Computed values

| Crystal | Symmetry | System | Method | Result | lab value |
|---|---|---|---|---|---|
| Mg2Ga2Se5 | Imm2 | - | r2SCAN | volume 26 Å³/atom | - |
| cotunnite-type Br2Pb | Pnma | - | r²SCAN, averaged at 300 K | mean hole mass 1.86 mₑ | - |
| 1T-HfS2 | - | - | r²SCAN+rVV10 | mean mass of the heavier carrier 0.79 mₑ | - |
| GeSiO3 | R-3 | - | HSE06 | theoretical least direct gap 4.83 eV | - |
| B2 LaMg | Pm-3m | - | linear response in PBEsol | electron-phonon coupling λ 0.49 | - |
| orthorhombic AgTe2 | Pnnm | - | r2SCAN | net magnetic moment 0.0 μB/atom | - |
| tetragonal Li2MoN4Th | I-42m | - | r2SCAN | quadrupole resonance frequency of ⁷Li 0.138 MHz; quadrupole coupling of ⁷Li 0.277 MHz | - |
| monoclinic BiLaLuO2 | C2/m | - | r²SCAN+rVV10, from the Fermi surface | mean plasma frequency 3.29 eV | - |
| cubic HgInNi2 | Fm-3m | - | a learned potential, Reuss's bound at 300 K, on a structure that the potential relaxed and DFT didn't | Reuss bulk modulus at 300 K by a learned potential 129.2 GPa | - |
| orthorhombic As2HgSr2 | Pmmn | - | r²SCAN+rVV10 with independent particles and HSE06's gap | absorption coefficient at 1310 nm 1.86 per μm | - |
| tetragonal CoGe3Tc4 | P4/mmm | - | r2SCAN | formation energy -0.1 eV/atom | - |
| rhombohedral GeSe2Tl2 | R-3m | - | r²SCAN+rVV10 | formation energy -0.3 eV/atom | - |
| shandite-type Pb2Pd3Se2 | - | - | r²SCAN+rVV10, from the optical spectrum | plasma energy of the free electrons 2.21 eV | - |
| BaN2 | C2/c | - | r²SCAN+D3 | difference between the highest and the lowest plasma frequency 2.61 eV | - |
| monoclinic CaHNbO4 | P2_1 | - | DD-r²SCANH with spin-orbit coupling | theoretical band gap 5.6 eV | - |
| stannite Cu2GeHgS4 | - | - | r²SCAN, averaged at 300 K | mean hole mass 0.84 mₑ | - |
| tetragonal Cs2H2S | I4/m | - | r²SCAN+rVV10 | net magnetic moment 0.0 μB/atom | - |
| hexagonal BCaLaO4 | P-62c | - | PBE0 | theoretical band gap 5.8 eV | - |
| rhombohedral LaMoN3 | R3c | temperature: 300, grain: 50 | r2SCAN | share of the heat-carrying phonons' scattering that is by four-phonon collisions at 300 K by the Boltzmann equation in r2SCAN 5 %; free path beyond which half of the heat is carried at 300 K by the Boltzmann equation in r2SCAN 18.3 nm; share of the lattice thermal conductivity in r2SCAN at 300 K that is left in grains of 50 nm 68 % | - |
| BaPbSn2O6 | Imm2 | - | r²SCAN with spin-orbit coupling | spin splitting at the valence edge in r2SCAN 9 meV; spin splitting at the conduction edge in r2SCAN 0.000 meV; Rashba coefficient of the conduction edge in r2SCAN 0.03 eV Å; valley splitting of the valence edge in r2SCAN 9 meV | - |
| cubic HgHo | Pm-3m | - | a learned potential, quasi-harmonic to first order, on a structure that the potential relaxed and DFT didn't | thermal expansion along c at 300 K by a learned potential 12.1 10⁻⁶/K | - |
| tetragonal LiRuSn4 | I4/mcm | - | r2SCAN | width of the hyperbolic range of photon energy 0.00 eV; chroma C* 1; lightness L* 78; redness a* 0.00; yellowness b* -1; least plasma energy over polarisations 2.94 eV | - |
| orthorhombic ordered BaGe0.5Si0.5 | Amm2 | - | r²SCAN+rVV10, from the Fermi surface | mean plasma frequency 1.70 eV | - |
| trigonal Cl2NScTi | P3m1 | - | r²SCAN+rVV10, from the optical spectrum | plasma energy of the free electrons 1.64 eV | - |
| trigonal CuInO4Zn2 | P-3m1 | - | a learned potential, harmonic, on a structure that the potential relaxed and DFT didn't | lowest optical phonon at Γ (negative if imaginary) by a learned potential 58 cm⁻¹; highest phonon at Γ without the LO shift by a learned potential 681 cm⁻¹; lowest phonon among the waves that double the cell (negative if imaginary) by a learned potential 26 cm⁻¹; most imaginary phonon (negative, or 0 if there is none) by a learned potential 0 cm⁻¹; top of the phonon spectrum by a learned potential 694 cm⁻¹; mean phonon frequency by a learned potential 328 cm⁻¹ | - |
| tetragonal BrClPb | P4/nmm | - | HSE06 | theoretical band gap 3.7 eV | - |
| triclinic AlN7O5Si7 | P1 | - | r2SCAN | strongest infrared line between 770 and 1250 cm⁻¹ 908 cm⁻¹; share of the strongest infrared line between 770 and 1250 cm⁻¹ in the strength of all 14 %; strength of the strongest infrared line between 770 and 1250 cm⁻¹ 3016 km/mol per formula unit; strength per volume of all the infrared lines between 770 and 1250 cm⁻¹ 67.99 km/mol per Å³ | - |
| orthorhombic GeTe | Cmc2_1 | - | r²SCAN+rVV10 | volume 27 Å³/atom | GeTe (Fm-3m): volume 26.81 Å³/atom (diffraction) |
| CsNa2As | Fm-3m | - | r2SCAN | theoretical Kane energy of the transition across the least direct gap 7.73 eV | - |
| triclinic Al5Mg3N12ScSi3 | P1 | - | r2SCAN | net magnetic moment 0.0 μB/atom | - |
| triclinic Li6S11Zr4 | P-1 | - | r2SCAN | electronic permittivity by r2SCAN 7.42 | - |
| orthorhombic LaNi2Y2 | Cmmm | - | r2SCAN | volume 24 Å³/atom | - |